Simulation summary

Formula  Space group  System  Functional  Remark  Result  measured
CoNiSi4  P4/mmm, tetragonal  neutral Co-on-Ni antisite, 24-atom supercell  DFT-PBE  -  electronic density of states near the Fermi level (within about 0.4 eV) 0.222 states/eV per atom  -
Nb2TaCN2(110)  I4mm, tetragonal  6.6 Å thick film  DFT (LDA)  -  theoretical energy gap 0.00 eV  -
NbMoSSe3  P3m1, trigonal  neutral Nb vacancy, 24-atom host supercell, chemical potentials taken from the elemental phases  MACE-MPA-0 (machine-learned potential)  doubtful: it includes the strain energy of another functional's geometry  E_form 4.07 eV  -
CoNi3Si8  P4/mmm, tetragonal  neutral Ni vacancy (site 1 of 2), 48-atom supercell  DFT-PBE  -  electronic density of states near the Fermi level (within about 0.4 eV) 0.220 states/eV per atom  -
GaTeCl  Pnnm  sheet, 2 layers  PBE0@PBE  -  theoretical energy gap 3.67 eV  -
CSi2(110)  Imma, orthorhombic  6.4 Å thick film  DFT-PBEsol  -  ionisation energy 4.99 eV  -
In2SeS  R3m, rhombohedral  neutral Se vacancy, 28-atom host supercell, chemical potentials taken from the elemental phases  PET-OMat-S+D3(BJ) (machine-learned potential)  -  E_form 2.04 eV  -
PdNi5  C2/m  Co substituting for Ni (next to 9 Ni and 3 Pd), 1 in 30  DFT-PBEsol  -  electronic density of states near the Fermi level (within about 0.4 eV) 1.460 states/eV per atom; spin polarisation in the vicinity of the Fermi level -66.28 %; total spin moment per cell 23.29 μ_B; maximum spin magnetic moment on a single atom 1.903 μ_B  -
NbWN2I2  Cm  -  PBE+D3(BJ)  -  avg. interlayer spacing 5.909 Å  -
β-silicon nitride(0001)  -  7.3 Å thick film  PBE0@PBE  -  theoretical lowest direct bandgap 4.014 eV  bulk Si3N4 (Fd-3m): band gap 4.85 eV (powder, soft X-ray emission and absorption)
CdSnSbBi(11-20)  R3m, rhombohedral  4.7 Å thick film  DFT-PBEsol  -  average distance from each atom to its closest neighbor 2.774 Å; separation of the film's two opposite outermost atomic planes 3.312 Å; shortest interatomic contact 2.750 Å  -
MgZnO2  Pm, monoclinic  Cu substitutional on Mg (site 3 of 3), 1 of 6 replaced  PBE+U  doubtful  theoretical maximum bandgap in the neighbourhood of the Fermi energy 1.178 eV  Mg0.5Zn0.5O (alloy): band gap 4.5 eV (film)
zinc-blende GaP  F-43m  (110) surface, 11.7 Å film  PET-MAD-S 1.6 (machine-learned potential)  -  surface energy γ 0.88 J m-2  surface energy 0.94 J/m² ((110) face, fracture energy, fracture experiments)
MgZn5O6  C2, monoclinic  -  HSE06@PBE  -  theoretical energy gap 2.86 eV  -
Cd2ZnSSe2(100)  I-4m2, tetragonal  10.5 Å thick film  Stillinger-Weber (force field)  -  surface energy γ 0.87 J m-2  -
KNaY4Cu2S8  Amm2, orthorhombic  -  r2SCAN+D3(BJ)-ATM  -  atomic volume 21.9 Å^3/atom  -
SnGeS4  P2/m, monoclinic  -  PBE+D3(BJ)  -  avg. interlayer spacing 5.766 Å  -
Ga2AlSb3(100)  Imm2, orthorhombic  6.5 Å thick film  TPSS  doubtful: it includes the strain energy of another functional's geometry  surface energy γ 0.51 J m-2  -
tantalum pentoxide(010)  Pmmn, orthorhombic  19.7 Å thick film  DFT (r2SCAN)  -  EA 4.36 eV  Ta2O5 (phase not stated): electron affinity 3.3 eV
PbGePBr  Pmn21  sheet, 2 layers  hybrid DFT (HSE06)  -  ionisation energy 5.52 eV  -
Ge3Si  P6_3mc, hexagonal  neutral Ge self-interstitial, in the germanium-rich limit, using a cell of 32 atoms  DFT-PBE  doubtful  E_form 2.97 eV  -
nickel monoaluminide  R-3m, rhombohedral  -  SevenNet-l3i5 (machine-learned potential)  -  enthalpy of formation -0.44 eV atom⁻¹  NiAl (Pm-3m): formation enthalpy -118.4 kJ/mol
stibnite antimony trisulfide  -  freestanding sheet, 2L  PET-OMAD-S+D3(BJ) (machine-learned potential)  -  energy of cleavage 0.86 J m-2  -
SnGeO4  Cmmm  (100) surface, 12.9 Å film  SCAN  doubtful: it includes the strain energy of another functional's geometry  surface energy γ 1.37 J m-2  -